At the r²SCAN+rVV10 level, a neutral B interstitial in WRh7 (space group Fm-3m) (32-atom cell) shows a near-Fermi-level density of states (DOS, window half-width ≈ 0.4 eV) of 1.020 states/eV per atom. According to PBEsol, the (0001) surface of RhCo4 (space group R-3m) (10.1 Å film) has a mean NN distance of 2.412 Å, a distance between the top and bottom atomic planes of the slab of 8.065 Å and a shortest interatomic contact of 2.382 Å. At the HISS level, a neutral Sb interstitial in In3As2Sb (space group P-3m1) (24-atom cell) shows a near-Fermi-level density of states (DOS, window half-width ≈ 0.4 eV) of 0.238 states/eV per atom. At the r²SCAN+D3(BJ)-ATM level, a neutral Nb vacancy (V_Nb) in Cl6K2Nb (space group P4/mnc) (36-atom cell, chemical potentials of the pure elements) (remark: doubtful: it includes the strain energy of another functional's geometry) shows a formation enthalpy of 5.6 eV. According to HLE17, a (101) slab of Cr8Mo (parent-cubic {310} orientation, thickness of about 8 Å, with replacement of the outermost chromium by tungsten) has a theoretical bandgap of 0.0 eV. According to r²SCAN, a (100) slab of BaFeSi3 (roughly 8 angstroms thick, using the ordered phase's crystallographic axes, outermost iron atoms replaced by nickel) has a near-Fermi-level density of states (DOS, window half-width ≈ 0.2 eV) of 0.602 states/eV per atom. At the PBEsol level, a (001)-oriented surface of C2O6RbSm (space group C2/c) (6.7 Å thick film) shows a near-Fermi-level density of states (DOS, window half-width ≈ 0.2 eV) of 0.724 states/eV per atom, a near-EF spin polarization of 100 % and a largest local spin magnetic moment μ_spin of 5.018 μ_B. At the r²SCAN level, Au2Se4SnSr (space group I222) shows a mean atomic volume of 29 Å³/atom. At the DD-RSH-CAM level, Al3Ga2N5 (space group Imm2) shows a theoretical width of the largest electronic gap close to EF of 5.107 eV and a theoretical highest occupied to lowest unoccupied eigenvalue gap of 5.107 eV. In the lab, Al0.6Ga0.4N (alloy, wurtzite, P63mc) shows a band gap of 4.72 eV (film, 295 K, optical transmission). At the HISS level, a (100)-oriented surface of As2Te2TiZr (space group Imm2) (3.6 Å thick film) shows a theoretical bandgap of 0.6 eV. According to rMS-RPBEl, a (110)-oriented surface of AuS4V2 (space group Imm2) (9.2 Å thick film) has a near-Fermi-level density of states (DOS, window half-width ≈ 0.2 eV) of 0.352 states/eV per atom. At the MACE-MPA-0 (machine-learned potential) level, a (001)-oriented surface of Cr2Pt8V (space group Immm) (5.8 Å thick film) shows an E_surf of 1.8 J m-2. At the optB88-vdW level, Cu at the Fe position (Cu_Fe) in βII-FeLi2O4Si (1/4 substitution) (remark: doubtful: it includes the strain energy of another functional's geometry) shows a substitution energy of 0.2 eV. According to PBEsol, Te at the Se position (Te_Se) (next to 1 Ag, 2 Sc and 1 Zr) in AgScSe4Zr (space group Imma) (1/32 substitution) has a substitution energy of 0.8 eV. At the PBEsol level, a (100)-oriented surface of Al2B2CoMn2 (space group Cmmm) (5.7 Å thick film) shows an E_surf of 3.3 J m-2. At the PBEsol level, Sb substituting for P in Ba4P2S (space group I41/amd) (1 in 8) shows a substitution energy of 0.3 eV.